Relaxed structures from a DFT study of Sb on Si's site in ZrSiO4 (I41/amd)

They can include metastable forms and reference structures, such as a clean host or a free molecule. Learned potentials proposed many of the starting structures, and made any amorphous part.

A periodic cell (O64SbSi15Zr16, charge -4, net moment 1 μB), relaxed in DD-RSH-CAM with forces of up to 0.23 eV/Å left:
96
Lattice="6.6226 -6.6226 5.988 6.6226 6.6226 5.988 -6.6226 -6.6226 5.988" pbc="T T T"
O -1.254 -1.695 2.674
O 1.172 -1.606 2.679
Si -0.048 -1.684 3.751
Zr 3.352 1.774 3.782
O 3.285 -2.868 4.191
O 3.328 -0.465 4.177
O -0.012 -2.939 4.779
O -0.094 -0.537 4.879
Zr -0.029 -5.081 5.212
Si 3.3 -1.65 5.255
O -4.499 -5.007 5.623
O -2.124 -4.996 5.646
O 4.456 -4.938 5.645
O 2.06 -4.97 5.67
O 2.073 1.642 5.66
O 4.511 1.66 5.723
O 2.089 -1.663 6.315
O 4.502 -1.67 6.336
Si 3.276 -4.972 6.748
Zr -0.015 -1.655 6.719
Si 3.256 1.627 6.742
Zr 6.57 4.967 6.675
Si -3.337 -4.975 6.772
Zr 6.622 -1.762 6.76
O 6.483 -6.31 6.931
O 6.629 -3.767 7.023
O -0.02 -6.195 7.13
O -0.026 -3.788 7.143
O 6.558 0.428 7.142
O 6.586 2.845 7.187
O -3.158 -3.685 7.745
O -3.124 -6.21 7.795
O 3.268 -6.213 7.771
O 3.243 -3.754 7.798
O 3.285 0.412 7.818
O 3.273 2.832 7.831
Zr 3.279 -8.29 8.226
Si -0.009 -4.99 8.221
Si 6.588 1.611 8.225
Zr -3.33 -8.224 8.274
Zr 3.353 -1.709 8.259
Sb 7.423 -5.182 8.408
O -1.207 -1.685 8.606
O 1.225 -1.73 8.645
O 7.844 -1.513 8.57
O -1.226 -8.278 8.672
O 1.213 -8.258 8.674
O 5.458 -1.833 8.665
O -1.185 -5.031 9.32
O 1.188 -4.992 9.294
O 5.388 1.585 9.312
O 7.799 1.629 9.302
O 5.172 -4.827 9.454
Si -0.006 -8.286 9.727
O 7.552 -3.555 9.711
Si -0.008 -1.714 9.681
Zr 3.278 1.628 9.746
Zr 3.335 -4.98 9.795
Si 6.716 -2.001 9.754
Zr 9.904 1.671 9.75
O 3.285 -7.106 10.135
O 10.031 -2.752 10.117
O 3.309 -9.516 10.152
O 3.233 -2.86 10.205
O 3.327 -0.47 10.151
O 9.911 -0.379 10.203
O -0.017 -9.514 10.75
O -0.032 -0.492 10.703
O -0.015 -7.092 10.808
O -0.044 -2.907 10.779
O 6.743 -0.585 10.762
Zr 6.492 -4.867 11.068
O 6.038 -2.77 11.095
Si 3.306 -8.299 11.213
Zr -0.037 -5.014 11.229
Si 9.904 -1.613 11.233
Zr -0.05 -11.618 11.264
Si 3.266 -1.648 11.259
O 2.014 -4.976 11.719
O 4.432 -5.028 11.757
O 2.095 -8.296 12.267
O 4.5 -8.258 12.287
O 8.688 -1.722 12.287
O 11.093 -1.667 12.316
O 2.027 -1.631 12.292
O 4.394 -1.575 12.408
Zr 6.529 -1.688 12.724
Si 3.227 -4.962 12.781
O 6.604 -6.227 13.203
O 6.638 -3.739 13.257
O 3.237 -3.739 13.835
O 3.251 -6.167 13.85
Zr 3.281 -8.263 14.2
Si 6.605 -5 14.235
O 5.374 -4.984 15.302
O 7.814 -5.016 15.319

A periodic cell (O64SbSi15Zr16, charge -5), relaxed in DD-RSH-CAM with forces of up to 0.19 eV/Å left:
96
Lattice="6.6226 -6.6226 5.988 6.6226 6.6226 5.988 -6.6226 -6.6226 5.988" pbc="T T T"
O 1.223 -1.68 2.636
O -1.21 -1.633 2.631
Zr 3.354 1.606 3.598
Si 0.001 -1.665 3.694
O 3.406 -0.562 4.03
O 3.336 -2.924 4.157
O -0.002 -2.901 4.739
O -0.071 -0.524 4.828
Zr 0.025 -4.99 5.181
Si 3.32 -1.678 5.18
O 2.168 1.282 5.197
O -2.054 -4.972 5.54
O -4.444 -4.978 5.614
O 2.113 -4.989 5.63
O 4.51 -4.97 5.634
O 4.42 1.722 5.707
O 2.092 -1.647 6.229
O 4.505 -1.645 6.283
Si -3.222 -4.969 6.672
Si 3.315 -4.972 6.721
Zr 6.614 -1.75 6.702
Zr -0.027 -1.602 6.693
Si 2.959 1.7 6.654
Zr 6.622 5.053 6.671
O 6.618 -6.239 6.942
O 6.69 -3.741 7.033
O 0.012 -6.18 7.113
O 0.001 -3.76 7.107
O 6.586 0.418 7.144
O 6.607 2.859 7.144
O -3.021 -3.688 7.635
O -3.004 -6.231 7.653
O 3.267 -3.719 7.729
O 3.189 0.45 7.748
O 3.293 -6.199 7.758
O 3.48 2.882 7.82
Zr -3.28 -8.28 8.179
Zr 3.328 -8.313 8.197
Si 0.016 -4.969 8.191
Zr 3.296 -1.643 8.176
Si 6.624 1.639 8.196
Sb 7.5 -4.962 8.536
O 1.202 -8.312 8.63
O -1.219 -1.702 8.615
O 1.204 -1.694 8.586
O 5.4 -1.697 8.642
O 7.827 -1.652 8.639
O -1.218 -8.122 8.652
O -1.174 -4.963 9.292
O 1.199 -4.963 9.264
O 5.426 1.612 9.268
O 7.837 1.634 9.271
O 5.179 -4.868 9.454
Zr 3.31 1.668 9.648
Si -0.011 -8.237 9.701
Si 0.001 -1.698 9.664
Si 6.616 -1.681 9.713
Zr 10.035 1.638 9.7
Zr 3.34 -4.975 9.769
O 3.326 -9.497 10.142
O 3.252 -7.106 10.114
O 3.236 -2.83 10.114
O 9.964 -2.833 10.089
O 3.314 -0.436 10.087
O 9.939 -0.444 10.138
O -0.049 -9.455 10.748
O 0.023 -0.486 10.697
O 6.623 -0.443 10.746
O 0.015 -7.052 10.793
O -0.006 -2.884 10.758
O 6.606 -2.824 10.858
Zr 6.554 -4.983 11.119
Zr 0.006 -11.619 11.212
Si 3.3 -8.283 11.2
Zr -0.132 -4.961 11.248
Si 9.938 -1.663 11.19
Si 3.297 -1.631 11.174
O 1.991 -4.977 11.694
O 4.407 -5.034 11.696
O 4.508 -1.647 12.229
O 2.1 -8.303 12.279
O 4.512 -8.231 12.255
O 8.737 -1.68 12.27
O 11.146 -1.651 12.254
O 2.107 -1.62 12.261
Si 3.217 -4.988 12.74
Zr 6.587 -1.743 12.729
O 8.008 -4.394 12.98
O 6.49 -6.229 13.18
O 5.974 -3.565 13.349
O 3.257 -6.204 13.81
O 3.228 -3.767 13.8
Si 6.747 -4.834 14.068
Zr 3.316 -8.314 14.193
O 5.457 -5.02 15.295
O 7.81 -4.926 15.361

A periodic cell (O64SbSi15Zr16, charge -3, net moment 2 μB), relaxed in DD-RSH-CAM with forces of up to 0.13 eV/Å left:
96
Lattice="6.6226 -6.6226 5.988 6.6226 6.6226 5.988 -6.6226 -6.6226 5.988" pbc="T T T"
O -1.174 -1.628 2.645
O 1.243 -1.711 2.662
Si 0.031 -1.707 3.733
Zr 3.251 1.625 3.747
O 3.309 -0.482 4.125
O 3.31 -2.904 4.151
O -0.01 -2.951 4.769
O 0.05 -0.54 4.844
Zr -0.017 -5.092 5.187
Si 3.303 -1.681 5.205
O 2.087 -4.999 5.632
O 4.495 -5.028 5.638
O -4.481 -4.925 5.613
O -2.089 -4.971 5.653
O 2.174 1.598 5.687
O 4.575 1.639 5.673
O 2.108 -1.672 6.283
O 4.514 -1.659 6.26
Si -3.31 -4.979 6.72
Si 3.291 -4.986 6.72
Zr -0.009 -1.678 6.692
Zr 6.602 -1.726 6.74
Si 3.368 1.658 6.742
Zr 6.661 4.947 6.653
O 6.828 -6.308 6.913
O 6.585 -3.781 7.014
O -0.016 -6.195 7.107
O -0.009 -3.792 7.123
O 6.661 0.422 7.121
O 6.639 2.834 7.157
O 3.299 -3.737 7.749
O -3.31 -6.212 7.757
O 3.261 -6.185 7.786
O -3.308 -3.78 7.8
O 3.333 0.455 7.816
O 3.35 2.879 7.801
Zr -3.295 -8.307 8.203
Si -0.038 -4.994 8.202
Zr 3.336 -1.636 8.199
Si 6.635 1.608 8.204
Zr 3.337 -8.226 8.255
Sb 6.096 -5.13 8.427
O 7.765 -1.85 8.646
O -1.246 -1.738 8.623
O 1.188 -1.694 8.576
O 5.39 -1.509 8.558
O -1.226 -8.261 8.658
O 1.215 -8.275 8.654
O -1.252 -5.001 9.265
O 1.146 -5.039 9.287
O 5.42 1.626 9.276
O 7.833 1.578 9.294
O 7.895 -4.971 9.353
Si -0.006 -8.294 9.712
O 5.689 -3.562 9.695
Si 6.516 -2.007 9.748
Si -0.009 -1.721 9.657
Zr 9.94 1.618 9.72
Zr 3.318 1.673 9.715
Zr 3.269 -4.857 9.756
O 3.326 -9.498 10.149
O 3.292 -7.099 10.143
O 3.208 -2.739 10.086
O 9.904 -0.484 10.128
O 9.949 -2.887 10.181
O 3.314 -0.371 10.18
O -0.002 -9.519 10.743
O 6.486 -0.594 10.747
O 0.009 -0.499 10.684
O -0.003 -7.096 10.793
O 0.027 -2.916 10.753
O 7.202 -2.777 11.097
Zr 0.035 -11.635 11.224
Si 3.303 -8.283 11.22
Zr 0.016 -5.016 11.199
Zr 6.691 -4.861 11.227
Si 9.956 -1.663 11.237
Si 3.326 -1.61 11.209
O 2.087 -4.973 11.682
O 4.524 -4.999 11.656
O 2.098 -8.3 12.302
O 4.506 -8.305 12.294
O 2.138 -1.682 12.295
O 4.54 -1.719 12.271
O 11.207 -1.662 12.256
O 8.841 -1.535 12.398
Si 3.326 -5.006 12.717
Zr 6.7 -1.671 12.716
O 6.624 -6.207 13.169
O 6.558 -3.742 13.255
O 3.302 -6.218 13.795
O 3.32 -3.803 13.809
Zr 3.248 -8.33 14.225
Si 6.607 -5.005 14.234
O 5.4 -5.035 15.31
O 7.841 -4.988 15.285

A periodic cell (O64SbSi15Zr16, charge -3), relaxed in HSE06 with forces of up to 0.13 eV/Å left:
96
Lattice="6.6226 -6.6226 5.988 6.6226 6.6226 5.988 -6.6226 -6.6226 5.988" pbc="T T T"
O -1.181 -1.626 2.648
O 1.246 -1.709 2.659
Si 0.031 -1.703 3.74
Zr 3.253 1.63 3.737
O 3.314 -0.472 4.114
O 3.303 -2.905 4.158
O -0.008 -2.956 4.773
O 0.058 -0.531 4.854
Zr -0.01 -5.088 5.2
Si 3.3 -1.668 5.205
O -4.493 -4.954 5.609
O 2.089 -5.022 5.616
O 4.511 -5.021 5.643
O 4.564 1.637 5.65
O -2.087 -4.979 5.652
O 2.141 1.584 5.677
O 4.52 -1.654 6.259
O 2.093 -1.635 6.28
Si -3.312 -4.986 6.72
Si 3.291 -4.97 6.72
Zr -0.007 -1.683 6.703
Zr 6.601 -1.708 6.733
Si 3.355 1.651 6.726
Zr 6.655 4.917 6.673
O 6.766 -6.3 6.972
O 6.636 -3.768 7.013
O 0.026 -6.199 7.121
O 0.018 -3.785 7.125
O 6.626 0.41 7.127
O 6.596 2.853 7.179
O 3.2 -3.68 7.689
O -3.318 -6.222 7.761
O 3.251 -6.187 7.793
O -3.32 -3.775 7.797
O 3.326 0.449 7.817
O 3.339 2.88 7.794
Zr -3.293 -8.313 8.201
Zr 3.337 -8.244 8.245
Si 0.034 -4.985 8.227
Zr 3.312 -1.647 8.194
Si 6.614 1.604 8.206
Sb 6.059 -5.131 8.391
O -1.227 -8.27 8.643
O 7.765 -1.841 8.645
O -1.256 -1.724 8.635
O 1.187 -1.669 8.592
O 5.377 -1.538 8.559
O 1.23 -8.282 8.656
O -1.222 -5.004 9.261
O 1.23 -4.997 9.313
O 7.862 -4.966 9.348
O 5.399 1.617 9.29
O 7.828 1.572 9.29
Zr 3.67 -4.89 9.635
Si -0.004 -8.294 9.706
Si -0.016 -1.702 9.675
Zr 9.934 1.619 9.719
Zr 3.315 1.653 9.715
O 5.627 -3.555 9.796
Si 6.511 -1.995 9.757
O 3.315 -9.49 10.142
O 3.361 -7.054 10.134
O 3.192 -2.844 10.089
O 9.905 -0.479 10.127
O 9.947 -2.894 10.174
O 3.303 -0.427 10.161
O -0.006 -9.531 10.736
O 0.012 -0.476 10.717
O -0.005 -7.095 10.789
O 0.01 -2.901 10.773
O 6.476 -0.585 10.757
O 7.24 -2.786 11.077
Zr 0.029 -11.617 11.211
Si 3.317 -8.26 11.211
Zr 0.055 -5.01 11.179
Zr 6.643 -4.879 11.205
Si 3.317 -1.677 11.196
Si 9.951 -1.666 11.235
O 4.513 -4.967 11.686
O 2.014 -4.965 11.761
O 2.095 -8.267 12.285
O 4.517 -8.308 12.296
O 2.122 -1.7 12.291
O 4.544 -1.75 12.259
O 11.204 -1.667 12.266
O 8.833 -1.52 12.4
Si 3.282 -4.995 12.725
Zr 6.702 -1.672 12.709
O 6.603 -6.218 13.162
O 6.567 -3.744 13.226
O 3.308 -6.221 13.805
O 3.313 -3.792 13.831
Zr 3.246 -8.32 14.223
Si 6.605 -5.005 14.222
O 5.396 -5.025 15.308
O 7.848 -4.988 15.273

A periodic cell (O64SbSi15Zr16, net moment 1 μB), relaxed in HSE06 with forces of up to 0.11 eV/Å left:
96
Lattice="6.6226 -6.6226 5.988 6.6226 6.6226 5.988 -6.6226 -6.6226 5.988" pbc="T T T"
O 1.191 -1.59 2.622
O -1.229 -1.654 2.674
Si -0.003 -1.632 3.731
Zr 3.394 1.681 3.838
O 3.277 -2.842 4.141
O 3.314 -0.418 4.18
O 0.016 -2.848 4.808
O 0.048 -0.401 4.796
Zr -0.005 -4.956 5.243
Si 3.317 -1.646 5.239
O 4.474 -4.881 5.585
O -4.562 -5.011 5.691
O -2.114 -4.975 5.677
O 2.073 -4.96 5.678
O 4.573 1.656 5.7
O 2.137 1.619 5.792
O 4.54 -1.661 6.305
O 2.112 -1.649 6.321
Zr 6.603 4.891 6.647
Si 3.317 -4.958 6.726
Zr 0.013 -1.656 6.713
Zr 6.63 -1.68 6.726
O 6.225 -6.324 6.818
Si -3.33 -4.96 6.754
Si 3.372 1.644 6.804
O 6.619 -3.762 7.026
O 0 -3.748 7.144
O -0.003 -6.17 7.152
O 6.638 0.414 7.177
O 6.629 2.84 7.158
O 3.358 -6.184 7.791
O 3.349 -3.76 7.822
O -3.31 -3.733 7.811
O -3.365 -6.153 7.864
O 3.39 0.424 7.865
O 3.355 2.865 7.867
Zr -3.321 -8.263 8.236
Zr 3.316 -8.281 8.234
Sb 6.88 -5.213 8.236
Si 0.029 -4.957 8.228
Zr 3.331 -1.67 8.237
Si 6.619 1.634 8.243
O 1.217 -8.252 8.64
O -1.204 -1.693 8.605
O 1.237 -1.727 8.61
O 5.421 -1.683 8.65
O -1.223 -8.246 8.652
O 7.845 -1.698 8.682
O -1.177 -4.966 9.315
O 1.249 -4.975 9.295
O 5.411 1.661 9.328
O 7.831 1.663 9.322
O 5.427 -4.963 9.445
Si 0.002 -8.265 9.715
Zr 3.344 -4.968 9.745
O 7.986 -4.563 9.659
Si 0.016 -1.71 9.67
Si 6.618 -1.655 9.746
Zr 9.905 1.672 9.731
Zr 3.318 1.648 9.76
O 3.305 -7.06 10.146
O 3.29 -9.499 10.174
O 3.324 -2.879 10.168
O 10.013 -2.851 10.153
O 3.31 -0.45 10.153
O 9.94 -0.424 10.165
O 0.038 -0.473 10.681
O 0.002 -9.492 10.762
O 0.013 -7.062 10.807
O 0.005 -2.911 10.774
O 6.623 -0.411 10.794
O 6.539 -2.813 10.887
Zr -0.051 -11.606 11.125
Si 3.309 -8.27 11.23
Zr 0.039 -4.999 11.231
Si 3.307 -1.656 11.234
Si 9.933 -1.649 11.23
Zr 6.646 -4.911 11.335
O 2.103 -4.974 11.652
O 4.532 -4.962 11.699
O 2.099 -8.264 12.315
O 4.536 -8.255 12.287
O 2.078 -1.653 12.292
O 8.708 -1.658 12.294
O 11.133 -1.726 12.309
O 4.503 -1.617 12.332
Si 3.305 -4.964 12.746
Zr 6.612 -1.621 12.728
O 6.632 -6.19 13.163
O 6.628 -3.734 13.18
O 3.293 -6.179 13.82
O 3.283 -3.738 13.808
Zr 3.319 -8.278 14.228
Si 6.633 -4.971 14.225
O 5.396 -4.964 15.269
O 7.852 -4.971 15.287

A periodic cell (O64SbSi15Zr16, charge -3), relaxed in DD-RSH-CAM with forces of up to 0.18 eV/Å left:
96
Lattice="6.6226 -6.6226 5.988 6.6226 6.6226 5.988 -6.6226 -6.6226 5.988" pbc="T T T"
O -1.178 -1.636 2.649
O 1.236 -1.701 2.657
Si 0.028 -1.706 3.736
Zr 3.262 1.631 3.743
O 3.311 -0.476 4.118
O 3.3 -2.894 4.157
O -0.005 -2.954 4.768
O 0.056 -0.547 4.855
Zr -0.017 -5.082 5.2
Si 3.3 -1.668 5.206
O -4.489 -4.962 5.612
O 2.09 -5.025 5.614
O 4.503 -5.01 5.639
O -2.098 -4.984 5.653
O 2.147 1.599 5.675
O 4.553 1.638 5.651
O 4.514 -1.654 6.257
O 2.102 -1.64 6.28
Si -3.316 -4.986 6.721
Si 3.288 -4.972 6.712
Zr -0.007 -1.68 6.7
Zr 6.6 -1.695 6.734
Si 3.353 1.65 6.728
Zr 6.655 4.913 6.668
O 6.754 -6.299 6.955
O 6.639 -3.768 7.002
O 0.022 -6.191 7.119
O 0.008 -3.789 7.123
O 6.616 0.415 7.135
O 6.592 2.846 7.18
O 3.212 -3.691 7.681
O -3.322 -6.211 7.767
O 3.269 -6.186 7.779
O -3.326 -3.782 7.797
O 3.323 0.451 7.813
O 3.34 2.869 7.799
Zr -3.296 -8.312 8.202
Zr 3.337 -8.243 8.246
Si 0.024 -4.983 8.224
Zr 3.315 -1.654 8.194
Si 6.611 1.606 8.208
Sb 6.108 -5.11 8.378
O -1.222 -8.267 8.649
O 7.76 -1.842 8.647
O -1.248 -1.726 8.634
O 1.182 -1.681 8.593
O 5.384 -1.546 8.556
O 1.22 -8.275 8.655
O -1.225 -5.003 9.258
O 1.205 -4.997 9.311
O 5.403 1.619 9.291
O 7.817 1.576 9.292
O 7.855 -4.983 9.359
Zr 3.725 -4.894 9.619
Si -0.005 -8.293 9.709
Si -0.014 -1.706 9.673
Zr 3.313 1.649 9.716
Zr 9.933 1.62 9.721
O 5.667 -3.555 9.772
Si 6.516 -1.989 9.757
O 3.309 -9.49 10.147
O 3.365 -7.071 10.131
O 3.233 -2.836 10.089
O 9.91 -0.485 10.13
O 9.942 -2.885 10.171
O 3.301 -0.432 10.159
O -0.002 -9.522 10.736
O 0.011 -0.487 10.71
O -0.003 -7.101 10.791
O 0.009 -2.897 10.77
O 6.474 -0.589 10.758
O 7.208 -2.777 11.092
Zr 0.028 -11.621 11.201
Si 3.318 -8.265 11.211
Zr 0.059 -5.013 11.175
Zr 6.634 -4.868 11.223
Si 3.319 -1.673 11.195
Si 9.954 -1.665 11.235
O 4.5 -4.942 11.697
O 2.003 -4.968 11.786
O 2.105 -8.266 12.289
O 4.511 -8.308 12.296
O 2.125 -1.702 12.282
O 4.53 -1.734 12.27
O 11.202 -1.675 12.259
O 8.84 -1.538 12.397
Si 3.274 -4.988 12.732
Zr 6.699 -1.67 12.713
O 6.606 -6.214 13.167
O 6.573 -3.752 13.234
O 3.307 -6.21 13.81
O 3.305 -3.794 13.839
Zr 3.251 -8.318 14.221
Si 6.604 -5.007 14.224
O 5.403 -5.024 15.308
O 7.837 -4.993 15.278

A periodic cell (O64SbSi15Zr16, net moment 1 μB), relaxed in DD-RSH-CAM:
96
Lattice="6.6226 -6.6226 5.988 6.6226 6.6226 5.988 -6.6226 -6.6226 5.988" pbc="T T T"
O 1.191 -1.603 2.631
O -1.219 -1.644 2.673
Si -0.001 -1.635 3.731
Zr 3.392 1.68 3.841
O 3.288 -2.836 4.146
O 3.32 -0.425 4.181
O 0.011 -2.844 4.808
O 0.039 -0.414 4.799
Zr -0.004 -4.958 5.243
Si 3.317 -1.645 5.24
O 4.469 -4.898 5.589
O -4.547 -5.001 5.687
O -2.118 -4.972 5.677
O 2.08 -4.961 5.678
O 4.564 1.655 5.701
O 2.145 1.63 5.801
O 4.532 -1.655 6.307
O 2.117 -1.648 6.317
Zr 6.604 4.893 6.645
Si 3.315 -4.957 6.727
Zr 0.011 -1.661 6.71
Zr 6.628 -1.674 6.723
O 6.268 -6.318 6.808
Si -3.327 -4.961 6.754
Si 3.373 1.647 6.808
O 6.613 -3.758 7.023
O 0.003 -3.76 7.144
O -0.001 -6.165 7.154
O 6.636 0.424 7.177
O 6.627 2.834 7.157
O 3.355 -6.173 7.794
O 3.343 -3.763 7.818
O -3.319 -3.743 7.812
O -3.358 -6.152 7.854
O 3.388 0.435 7.869
O 3.364 2.861 7.87
Zr -3.321 -8.263 8.237
Zr 3.32 -8.277 8.236
Sb 6.855 -5.192 8.236
Si 0.025 -4.959 8.229
Zr 3.329 -1.668 8.236
Si 6.621 1.637 8.243
O 1.211 -8.254 8.64
O -1.214 -8.247 8.648
O -1.199 -1.703 8.603
O 1.227 -1.726 8.605
O 5.424 -1.681 8.655
O 7.834 -1.694 8.679
O -1.172 -4.964 9.316
O 1.238 -4.974 9.296
O 5.421 1.659 9.329
O 7.826 1.663 9.319
O 5.421 -4.953 9.449
Si 0.003 -8.265 9.712
Zr 3.336 -4.966 9.749
O 7.98 -4.606 9.666
Si 0.014 -1.711 9.665
Si 6.618 -1.654 9.746
Zr 9.905 1.669 9.734
Zr 3.323 1.651 9.763
O 3.304 -7.065 10.149
O 3.296 -9.487 10.171
O 3.317 -2.87 10.165
O 10.001 -2.847 10.157
O 3.31 -0.456 10.156
O 9.937 -0.437 10.161
O 0.031 -0.483 10.672
O -0.002 -9.482 10.759
O 0.01 -7.068 10.804
O 0.006 -2.902 10.773
O 6.623 -0.419 10.795
O 6.558 -2.807 10.883
Zr -0.049 -11.606 11.124
Si 3.308 -8.269 11.23
Zr 0.038 -4.999 11.23
Si 3.306 -1.656 11.233
Si 9.934 -1.65 11.23
Zr 6.645 -4.913 11.337
O 2.107 -4.972 11.656
O 4.522 -4.959 11.702
O 2.103 -8.265 12.311
O 4.525 -8.258 12.29
O 2.086 -1.658 12.291
O 8.721 -1.653 12.299
O 11.131 -1.716 12.304
O 4.498 -1.627 12.327
Si 3.304 -4.964 12.748
Zr 6.615 -1.621 12.727
O 6.63 -6.181 13.163
O 6.627 -3.745 13.177
O 3.293 -6.172 13.821
O 3.285 -3.748 13.812
Zr 3.315 -8.281 14.225
Si 6.633 -4.971 14.225
O 5.406 -4.964 15.271
O 7.843 -4.968 15.287

A periodic cell (O64SbSi15Zr16, atomic moments summing to 0.8 μB), relaxed in r2SCAN:
96
Lattice="6.6226 -6.6226 5.988 6.6226 6.6226 5.988 -6.6226 -6.6226 5.988" pbc="T T T"
O -1.212 -1.618 2.661
O 1.222 -1.611 2.695
O 1.363 1.221 3.658
Si -0.011 -1.648 3.753
Zr 3.393 1.634 3.828
O 3.316 -2.887 4.179
O 3.389 -0.455 4.162
O -0.008 -2.897 4.796
O -0.094 -0.491 4.893
Zr -0.011 -4.972 5.236
Si 3.305 -1.657 5.237
O 4.47 -5.06 5.582
O 2.064 -4.968 5.677
O -4.571 -4.916 5.689
O -2.114 -4.949 5.676
O 4.57 1.661 5.698
O 2.123 1.694 5.786
O 2.075 -1.648 6.296
O 4.507 -1.569 6.311
Zr 6.596 -1.566 6.645
Si -3.334 -4.97 6.747
Si 3.312 -4.974 6.72
Zr -0.017 -1.684 6.737
Zr 6.624 5.007 6.726
O 6.178 -3.597 6.81
Si 3.364 1.671 6.795
O 6.618 -6.157 7.031
O -0.004 -6.185 7.144
O -0.005 -3.756 7.15
O 6.622 0.479 7.157
O 6.632 2.913 7.177
O -3.309 -6.2 7.8
O 3.337 -6.174 7.813
O 3.352 -3.74 7.778
O -3.377 -3.774 7.854
O 3.347 0.447 7.855
O 3.384 2.896 7.851
Zr -3.31 -8.276 8.234
Zr 3.325 -8.259 8.23
Si 0.027 -4.972 8.223
Sb 6.893 -4.683 8.232
Zr 3.308 -1.649 8.227
Si 6.611 1.689 8.239
O -1.214 -8.237 8.607
O 1.235 -8.199 8.609
O 1.215 -1.674 8.642
O 7.811 -1.709 8.607
O -1.234 -1.685 8.654
O 5.385 -1.651 8.661
O -1.184 -4.961 9.303
O 1.249 -4.951 9.286
O 5.399 1.658 9.318
O 7.828 1.655 9.311
O 5.422 -4.973 9.431
Si 0.011 -8.218 9.666
Zr 3.343 -4.96 9.736
Si -0.003 -1.661 9.712
Si 6.614 -1.672 9.714
Zr 9.9 1.644 9.726
Zr 3.31 1.668 9.753
O 3.305 -9.483 10.15
O 3.298 -2.872 10.144
O 9.892 -0.461 10.126
O 3.318 -7.046 10.169
O 9.927 -2.893 10.166
O 3.287 -0.426 10.174
O 0.037 -9.459 10.674
O -0.001 -7.012 10.763
O 0.007 -2.865 10.801
O 6.67 -2.911 10.769
O 6.632 -0.453 10.787
O -0.005 -0.429 10.754
Zr -0.06 -11.568 11.126
Si 3.301 -8.275 11.228
Zr 0.034 -4.925 11.225
Si 3.303 -1.659 11.225
Si 9.933 -1.661 11.222
Zr 6.638 -5.022 11.323
O 2.095 -4.955 11.65
O 4.532 -4.964 11.696
O 2.07 -8.28 12.283
O 4.501 -8.315 12.323
O 2.09 -1.662 12.306
O 4.536 -1.678 12.277
O 8.724 -1.657 12.298
O 11.16 -1.643 12.282
Si 3.3 -4.965 12.738
Zr 6.63 -1.651 12.696
O 6.619 -6.2 13.18
O 6.628 -3.734 13.16
O 3.277 -6.196 13.795
O 3.285 -3.747 13.809
Zr 3.297 -8.287 14.219
Si 6.627 -4.957 14.218
O 5.384 -4.962 15.257
O 7.849 -4.957 15.276

A periodic cell (O64SbSi15Zr16, atomic moments summing to 0.8 μB), relaxed in r2SCAN:
96
Lattice="6.6226 -6.6226 5.988 6.6226 6.6226 5.988 -6.6226 -6.6226 5.988" pbc="T T T"
O 1.193 -1.589 2.625
O -1.233 -1.658 2.679
Si -0.003 -1.633 3.732
Zr 3.4 1.682 3.835
O 3.275 -2.845 4.144
O 3.311 -0.414 4.184
O 0.018 -2.853 4.803
O 0.051 -0.396 4.79
Zr -0.005 -4.956 5.243
Si 3.315 -1.646 5.239
O 4.476 -4.873 5.586
O -4.567 -5.015 5.698
O -2.109 -4.976 5.681
O 2.069 -4.959 5.683
O 4.577 1.656 5.704
O 2.131 1.618 5.792
O 4.544 -1.662 6.299
O 2.107 -1.649 6.317
Si 3.318 -4.956 6.726
Zr 0.013 -1.654 6.714
Zr 6.63 -1.687 6.731
Zr 6.601 4.885 6.651
O 6.187 -6.33 6.82
Si -3.328 -4.959 6.753
Si 3.371 1.644 6.801
O 6.618 -3.767 7.036
O 0.002 -3.743 7.149
O -0.001 -6.172 7.156
O 6.639 0.407 7.181
O 6.63 2.84 7.165
O 3.355 -6.189 7.784
O 3.348 -3.755 7.818
O -3.308 -3.73 7.807
O -3.366 -6.156 7.86
O 3.39 0.42 7.858
O 3.353 2.869 7.861
Zr -3.32 -8.265 8.237
Zr 3.313 -8.28 8.233
Sb 6.907 -5.238 8.236
Si 0.033 -4.955 8.228
Zr 3.331 -1.669 8.237
Si 6.618 1.629 8.244
O 1.22 -8.252 8.646
O -1.208 -1.692 8.612
O 1.241 -1.728 8.617
O -1.228 -8.245 8.66
O 5.416 -1.681 8.654
O 7.85 -1.696 8.69
O -1.177 -4.966 9.309
O 1.257 -4.976 9.29
O 5.405 1.66 9.323
O 7.834 1.661 9.317
O 5.432 -4.963 9.436
Si 0.002 -8.267 9.717
Zr 3.351 -4.969 9.741
O 7.993 -4.523 9.657
Si 0.016 -1.709 9.672
Si 6.616 -1.656 9.747
Zr 9.905 1.672 9.73
Zr 3.316 1.648 9.759
O 3.305 -7.057 10.15
O 3.289 -9.502 10.178
O 3.324 -2.882 10.173
O 10.021 -2.851 10.156
O 3.31 -0.445 10.157
O 9.942 -0.419 10.171
O 0.039 -0.468 10.681
O 0.002 -9.499 10.759
O 0.012 -7.062 10.806
O 0.005 -2.915 10.769
O 6.622 -0.408 10.791
O 6.529 -2.814 10.886
Zr -0.055 -11.605 11.132
Si 3.308 -8.27 11.23
Zr 0.042 -5.001 11.23
Si 3.307 -1.654 11.234
Si 9.933 -1.649 11.23
Zr 6.645 -4.907 11.329
O 2.102 -4.974 11.654
O 4.538 -4.962 11.701
O 2.095 -8.265 12.311
O 4.541 -8.254 12.282
O 8.703 -1.66 12.288
O 11.135 -1.733 12.305
O 2.075 -1.649 12.289
O 4.506 -1.613 12.329
Si 3.306 -4.964 12.743
Zr 6.611 -1.621 12.73
O 6.632 -6.194 13.167
O 6.628 -3.729 13.186
O 3.293 -6.182 13.813
O 3.282 -3.734 13.801
Zr 3.318 -8.275 14.228
Si 6.633 -4.971 14.225
O 5.39 -4.964 15.263
O 7.855 -4.972 15.283
